DFT results

| compound | symmetry | system | functional | remark | result | experiment |
|---|---|---|---|---|---|---|
| SmSI-type hafnium nitride chloride | - | - | PBEsol0 | - | calculated smallest valence-to-conduction band gap at the same k-point 4.385 eV | smallest direct gap = 4.0 eV (powder, optical spectroscopy) |
| SbB₇N₈ | Cmm2 | - | SevenNet-0 (machine-learned potential) | doubtful: it includes the strain energy of another functional's geometry | ΔHf -0.67 eV per atom | - |
| zincblende aluminum nitride | - | +1.6% equibiaxial strain in (110), other strain components zero | GW (G0W0 from PBE) | - | calculated smallest valence-to-conduction band gap at the same k-point 5.193 eV | AlN (F-43m): smallest direct gap = 5.93 eV (film, spectroscopic ellipsometry) |
| hcp Au | P63/mmc | - | MACE-MPA-0 (machine-learned potential) | - | compression modulus 136 GPa | Au (fcc, Fm-3m): bulk modulus = 180 GPa |
| trigonal Se | P3121 | - | DFT-PBEsol | doubtful: it relaxed to a cell whose proportions differ from the given one's by over 8% | calculated band-gap energy 0.26 eV | band gap = 1.85 eV |
| Mn₂FeCo | P4/mmm | - | TPSS | - | density of states at the Fermi energy 0.700 states/eV per atom; mean carrier speed at the Fermi energy 2.900 10⁵ m/s; electron spin polarization in an energy window around EF 81.11 %; maximum local spin moment 2.437 μ_B | - |
| ordered KBeAs₀.₅Sb₀.₅ | P6̄m2 | - | DFT-PBEsol | - | lowest optical phonon frequency at Γ (imaginary shown as negative) 52.94 cm⁻¹ | - |
| LuFe6Ge3Si3 | P-6m2 | - | DFT-PBE | - | magnetic moment 0.52 μB per atom | - |